compound	symmetry	system	method	result	lab value
Ni3Sn4	C2/m	+0.8% biaxial strain in the (010) plane	AM05	density of states within about 0.2 eV of the Fermi level 0.400 states/eV per atom	-
rock salt VN	Fm-3m	-	GGA-PBE	density of states within about 0.2 eV of the Fermi level 0.857 states/eV per atom; shear modulus (Hill average) 161.4 GPa; Young's modulus (Hill average) 413.7 GPa; elastic constant C11 612.5 GPa; elastic constant C12 167.4 GPa; elastic constant C44 129.9 GPa	shear modulus 142 GPa (NaCl type), Young's modulus 380 GPa (cubic, 298 K); VN (Fm-3m): C11 533 GPa (film, line-focus acoustic microscopy), C12 135 GPa (film, line-focus acoustic microscopy); VN (cubic, Fm-3m): C44 138 GPa (epitaxial single-crystal film on MgO(001), 1.2 um thick, SAW velocity directional variation)
delta-TaN	Fm-3m	-	GGA-PBE	density of states within about 0.2 eV of the Fermi level 0.382 states/eV per atom; mean Fermi velocity 10.02 10⁵ m/s; shear modulus (Hill average) 106.2 GPa; Young's modulus (Hill average) 287.8 GPa; elastic constant C11 704.3 GPa; elastic constant C12 143.9 GPa	TaN (hcp): Young's modulus 575.6 GPa
ScNi5	P6/mmm	-2.4% [0001] uniaxial strain	GGA-PBEsol	density of states within about 0.2 eV of the Fermi level 0.984 states/eV per atom; spin polarisation near the Fermi level -28.93 %; largest spin moment on one atom 0.382 μB	-
Pt3NiGeSi3	Pm	-1% [100] uniaxial strain	GGA-PBEsol	density of states within about 0.2 eV of the Fermi level 0.282 states/eV per atom; energy relative to the unstrained cell 0.855 meV/atom; uniaxial stress, positive in tension -1.978 GPa	-
D019 Ti3Sn	-	-	LDA	density of states within about 0.2 eV of the Fermi level 1.021 states/eV per atom	-
NiHgSi4	P4/mmm	pressurized to 6 GPa	revTPSS	density of states within about 0.2 eV of the Fermi level 0.423 states/eV per atom	-
TiMo3N2	Imm2	-	GGA-PBE	density of states within about 0.2 eV of the Fermi level 0.383 states/eV per atom	-
GaAlNAs	P3m1	-3% biaxial strain in the (0001) plane, other dimensions held	rSCAN	density of states within about 0.2 eV of the Fermi level 0.113 states/eV per atom	-
MnP-type NiSi	Pnma	-	LDA	density of states within about 0.2 eV of the Fermi level 0.289 states/eV per atom	-
AlIn	P4/mmm	+4.5% [001] uniaxial strain, lateral dimensions fixed	GGA-PBE	density of states within about 0.2 eV of the Fermi level 0.479 states/eV per atom; mean Fermi velocity 13.47 10⁵ m/s; uniaxial stress, positive in tension 3.083 GPa	-
WMo2Ni2	C2/m	-1% [100] uniaxial strain	GGA-PBE	density of states within about 0.2 eV of the Fermi level 0.652 states/eV per atom; energy relative to the unstrained cell 1.391 meV/atom; uniaxial stress, positive in tension -3.351 GPa	-
ZrTiSi2	Pmmn	-	LDA	density of states within about 0.2 eV of the Fermi level 0.393 states/eV per atom	-
HfMoC2	R-3m	-	LDA	density of states within about 0.2 eV of the Fermi level 0.308 states/eV per atom; mean Fermi velocity 5.300 10⁵ m/s	-
MoReSe4	P-6m2	-	LDA	density of states within about 0.2 eV of the Fermi level 0.615 states/eV per atom	-
CoNi3Si4	R3	+2% uniaxial strain along [0001]	rev-vdW-DF2	density of states within about 0.2 eV of the Fermi level 0.294 states/eV per atom	-